Calculated properties

Task: estimate the r2SCAN+rVV10 result for a neutral As vacancy defect in La2CdZnAs2O2 (space group P-4m2, No. 115) (supercell of 32 atoms).
Answer: theoretical widest band gap in the vicinity of the Fermi level 0.511 eV and theoretical E_LUMO − E_HOMO 0.000 eV

Task: estimate the LDA result for In2Ga3Al2Sb7 (space group Imm2).
Answer: theoretical widest band gap in the vicinity of the Fermi level 0.231 eV and theoretical E_LUMO − E_HOMO 0.231 eV

Task: estimate the HSE12 result for substitutional P on the Se site (site 2 of 4) in InGa3Se4 (space group Pmm2, No. 25) (1 in every 16 substituted).
Answer: theoretical widest band gap in the vicinity of the Fermi level 1.130 eV, theoretical E_LUMO − E_HOMO 0.051 eV and largest local magnetic moment (spin contribution) 0.235 μ_B

Task: estimate the DD-PBE0 result for a neutral O vacancy defect in NaBa3SbO6 (space group R-3c, No. 167) (supercell of 44 atoms).
Answer: theoretical widest band gap in the vicinity of the Fermi level 3.904 eV and theoretical E_LUMO − E_HOMO 3.904 eV

Task: estimate the vdW-DF result for substitutional Pb on the In site (site 2 of 6) in In6AlP7 (space group R3m, No. 160) (1 in every 18 substituted).
Answer: theoretical widest band gap in the vicinity of the Fermi level 0.483 eV and theoretical E_LUMO − E_HOMO 0.000 eV

Q: What does HSE06 give for substitutional Pt on the Rh site in MnRh2S4 (space group I41/amd, No. 141) (1 in every 8 substituted)?
A: The theoretical widest band gap in the vicinity of the Fermi level is 1.252 eV and the theoretical E_LUMO − E_HOMO is 0.000 eV.

Q: What does vdW-DF2 give for Al4PAs2Sb (space group Amm2, No. 38)?
A: The theoretical widest band gap in the vicinity of the Fermi level is 0.999 eV and the theoretical E_LUMO − E_HOMO is 0.999 eV.

Task: estimate the HSE06 result for a neutral Sr vacancy defect (site 1 of 2) in Sr3Ti2SnO9 (space group P-3m1, No. 164) (supercell of 30 atoms) (remark: doubtful: the moment doesn't fit the electron count, so bands are partly filled on this k-mesh).
Answer: theoretical widest band gap in the vicinity of the Fermi level 2.844 eV, theoretical E_LUMO − E_HOMO 0.000 eV, total spin moment per cell 1.5 μ_B and largest local magnetic moment (spin contribution) 0.425 μ_B

Task: estimate the HISS result for In2GaAl4P7 (space group Imm2, No. 44).
Answer: theoretical widest band gap in the vicinity of the Fermi level 2.289 eV and theoretical E_LUMO − E_HOMO 2.289 eV

Task: estimate the HSE06 result for substitutional Ir on the Zr site in zircon-type ZrSiO4 (1 in every 6 substituted) (remark: doubtful).
Answer: theoretical widest band gap in the vicinity of the Fermi level 2.278 eV
In the lab, undoped ZrSiO4 (I41/amd) shows a band gap of 7.1 eV (estimate from synchrotron-excited luminescence spectra).

Q: What does PBEsol+D3(BJ) give for wurtzite CdTe (space group P63mc, No. 186)?
A: The theoretical widest band gap in the vicinity of the Fermi level is 0.684 eV and the theoretical E_LUMO − E_HOMO is 0.684 eV.
When CdTe (P63mc) is measured, the band gap is 1.47 eV (film, UV-Vis absorption).

Task: estimate the PBEsol0 result for a neutral Hg interstitial in Cd3Hg3SeTe5 (space group P3m1) (36-atom cell).
Answer: theoretical widest band gap in the vicinity of the Fermi level 1.207 eV and theoretical E_LUMO − E_HOMO 1.207 eV

Task: estimate the SOGGA11-X result for neutral Cu in an interstitial position in Sr2NH (space group R-3m, No. 166) (supercell of 28 atoms).
Answer: theoretical widest band gap in the vicinity of the Fermi level 2.441 eV, theoretical E_LUMO − E_HOMO 2.441 eV, total spin moment per cell 1 μ_B and largest local magnetic moment (spin contribution) 0.222 μ_B

Q: What does N12 give for a neutral S-on-Te antisite in a sheet of Ga2TeS (supercell of 32 atoms)?
A: The theoretical widest band gap in the vicinity of the Fermi level is 1.352 eV and the theoretical E_LUMO − E_HOMO is 1.352 eV.

Q: What does r2SCAN+D3(BJ)-ATM give for substitutional Ge on the Ga site in rhombohedral LaGaO3 (space group R-3c, No. 167) (1 in every 6 substituted)?
A: The theoretical widest band gap in the vicinity of the Fermi level is 3.237 eV and the theoretical E_LUMO − E_HOMO is 0.000 eV.
Measurements on undoped LaGaO3 (orthorhombic perovskite, Pnma) find a band gap of 4.4 eV.

Task: estimate the DD-RSH-CAM result for a neutral Hg vacancy defect (next to 2 S and 2 Te) in MgHg2STe2 (space group Cm, No. 8) (supercell of 36 atoms).
Answer: theoretical widest band gap in the vicinity of the Fermi level 1.324 eV and theoretical E_LUMO − E_HOMO 1.324 eV

Q: What does LDA give for zinc-blende ZnTe?
A: The theoretical widest band gap in the vicinity of the Fermi level is 1.273 eV and the theoretical E_LUMO − E_HOMO is 1.273 eV.
In the lab, it shows a band gap of 2.26 eV (cubic, 300 K).

Q: What does WC give for Rb2TiCl4Br2 (space group I4/mmm, No. 139)?
A: The theoretical widest band gap in the vicinity of the Fermi level is 1.786 eV and the theoretical E_LUMO − E_HOMO is 1.786 eV.

Q: What does r²SCAN give for a two-dimensional crystal of In4Se3S?
A: The theoretical widest band gap in the vicinity of the Fermi level is 1.994 eV and the theoretical E_LUMO − E_HOMO is 1.994 eV.

Q: What does evGW@r2SCAN give for substitutional Pb on the Cd site (site 4 of 4) in MgCd4S3Se2 (space group Cm, No. 8) (1 in every 16 substituted)?
A: The theoretical widest band gap in the vicinity of the Fermi level is 2.296 eV and the theoretical E_LUMO − E_HOMO is 2.296 eV.

Q: What does HSE06 give for substitutional In on the Pb site in PbCd2Te3 (space group Pmn21, No. 31) (1 in every 4 substituted)?
A: The theoretical widest band gap in the vicinity of the Fermi level is 0.614 eV and the theoretical E_LUMO − E_HOMO is 0.000 eV.

Q: What does GAM give for Cd2Zn2STe3 (space group Amm2, No. 38)?
A: The theoretical widest band gap in the vicinity of the Fermi level is 0.312 eV and the theoretical E_LUMO − E_HOMO is 0.312 eV.

Q: What does HSE06 give for MgZn5S5Te (space group P3m1, No. 156)?
A: The theoretical widest band gap in the vicinity of the Fermi level is 1.242 eV and the theoretical E_LUMO − E_HOMO is 1.242 eV.

Q: What does r²SCAN give for a neutral Sb vacancy defect in BiSbTe (space group Pnma, No. 62) (supercell of 24 atoms)?
A: The theoretical widest band gap in the vicinity of the Fermi level is 0.351 eV and the theoretical E_LUMO − E_HOMO is 0.000 eV.